Q: What does r2SCAN give for Ba5Nb2O10 (C2221)?
A: The formation energy is -3.10 eV/atom.

Q: What does r2SCAN give for HfPdGe (Pnma)?
A: The net magnetic moment is 0.00 μB/atom.

Task: estimate the r²SCAN+rVV10 result for Bi₂Hg₅Si₄F₃₆(0001) surface (P3̄).
Answer: semilocal ionisation energy 10.69 eV and semilocal electron affinity 7.73 eV

Q: What does r2SCAN give for ordered Hf₀.₅Zr₀.₅Ge (Amm2)?
A: The net magnetic moment is 0.00 μB/atom.

Task: estimate the VASP (PBEsol) result for GaSe, doped with 10^17.55 cm⁻³ Cd and 10^20.5 cm⁻³ Te, grown at 800 °C with anion share 1.
Answer: log10 of the holes per cm³ 17.41, log10 of the compensating charge per cm³ 16.34 and supersaturation -0.136 eV

Q: What does HSE06 give for LiSbTeO₆ (P312)?
A: The computed least direct gap is 4.18 eV.

Q: What does r²SCAN+rVV10 give for LaScSe₃(111) surface (Pnma)?
A: The surface energy is 0.86 J/m2.

Task: estimate the r2SCAN result for TaMnFeSi (F4̄3m).
Answer: density 10.92 g/cm³, energy above competing phases 126 meV/atom and cohesive energy 5.44 eV/atom

Task: estimate the r2SCAN result for CsCl-type ScPt(111) surface.
Answer: surface energy 1.46 J/m2

Q: What does PBEsol give for a 3 × 10¹⁶ cm⁻³ doped, 1.4 µm thick Al₄AsSb₃ layer?
A: The energy above the binaries is 23.0 meV per atom.

Q: What does r2SCAN give for a neutral Si monovacancy (VSi) in LiSiBO₄ (C222₁)?
A: The change of the net moment by a vacancy is 0.00 μB.

Q: What does HSE06 give for ThNF (R3̄m)?
A: The computed least direct gap is 3.29 eV.
In experiments on it, the band gap is 3.0 eV (approximate experimental value).